First-principles data

compound, space group, functional, volume [Å³ per atom], experimental value
Ce3Ni2B2N3, I4/mmm, PBE, 13.0, volume = 13.01 Å³/atom (diffraction)
CaSc2ON2, I4/mmm, r2SCAN, 12.2, -